Computed values

We ran DFT (PBE) on AgBiO2 [Pmc21] (-1% biaxial strain in the (001) plane) and found that its unit-cell edge length a is 4.570 Å, its unit-cell parameter b is 5.905 Å, its cell parameter along the c axis is 4.961 Å, its ρ_calc is 8.653 g/cm^3, its average nearest-neighbor distance is 2.277 Å and its shortest Ag–neighbor distance in the first coordination shell is 2.455 Å.
When CuPt-ordered In0.5Ga0.5Sb [R3m] is calculated with DFT (PBE), the unit-cell edge length a is 4.545 Å, the cell parameter along the c axis is 22.31 Å, the ρ_calc is 5.342 g/cm^3 and the average nearest-neighbor distance is 2.740 Å.
We ran DFT (PBEsol) on Ti3ScC4 [Cmmm] ((010)-plane biaxial strain: +1.5%) and found that its unit-cell edge length a is 6.279 Å, its unit-cell parameter b is 8.676 Å, its cell parameter along the c axis is 3.130 Å, its ρ_calc is 4.609 g/cm^3, its average nearest-neighbor distance is 2.157 Å and its shortest Sc–neighbor distance in the first coordination shell is 2.215 Å.
Experimentally, GaAs (F-43m) at ambient pressure has a = 5.653 Å (300 K). Experimentally, GaAs (cubic, F-43m) at ambient pressure has a density of 5.3 g/cm³ (single crystal). We ran DFT (PBEsol) on zinc-blende GaAs [F-43m] (at 3 GPa) and found that its unit-cell edge length a is 5.587 Å, its ρ_calc is 5.509 g/cm^3 and its average nearest-neighbor distance is 2.419 Å.
We ran DFT (PBEsol) on NbTiC2 [R-3m] and found that its unit-cell edge length a is 3.096 Å, its cell parameter along the c axis is 15.13 Å, its ρ_calc is 6.535 g/cm^3 and its average nearest-neighbor distance is 2.179 Å.
When ordered Sn0.1Ge0.7Si0.2 [R3m] ((0001)-plane biaxial strain: +2.25%) is calculated with DFT (PBE), the unit-cell edge length a is 4.181 Å, the cell parameter along the c axis is 49.78 Å, the ρ_calc is 4.517 g/cm^3, the average nearest-neighbor distance is 2.487 Å, the shortest Si–neighbor distance in the first coordination shell is 2.430 Å and the distance from Si to its farthest first-shell neighbor is 2.524 Å.
Measurements on Ni2Hf3Si3 (Cmcm) find a = 3.831, b = 9.862, c = 13.003 Å (diffraction, on the paper's own axes). Measurements on unstrained Ni2Hf3Si3 (orthorhombic, Cmcm) find a density of 9.97 g/cm³ (X-ray density, X-ray diffraction). We ran DFT (PBEsol) on Ni2Hf3Si3 [Cmcm] ((001)-plane biaxial strain: -1%) and found that its unit-cell edge length a is 3.773 Å, its unit-cell parameter b is 9.638 Å, its cell parameter along the c axis is 12.90 Å, its ρ_calc is 10.44 g/cm^3, its average nearest-neighbor distance is 2.423 Å and its shortest Ni–neighbor distance in the first coordination shell is 2.241 Å.
We ran DFT (PBE) on TiCoNiSi6 [P3m1] (at 7.5 GPa) and found that its unit-cell edge length a is 3.632 Å, its cell parameter along the c axis is 10.70 Å, its ρ_calc is 4.539 g/cm^3, its average nearest-neighbor distance is 2.306 Å, its shortest Ti–neighbor distance in the first coordination shell is 2.562 Å and its distance from Ti to its farthest first-shell neighbor is 2.793 Å.